First-principles data

[r²SCAN+rVV10] C4H18B12 (space group C2/c): volume = 8.4 A^3/atom [experiment: volume = 9.13 Å³/atom (296 K, diffraction)]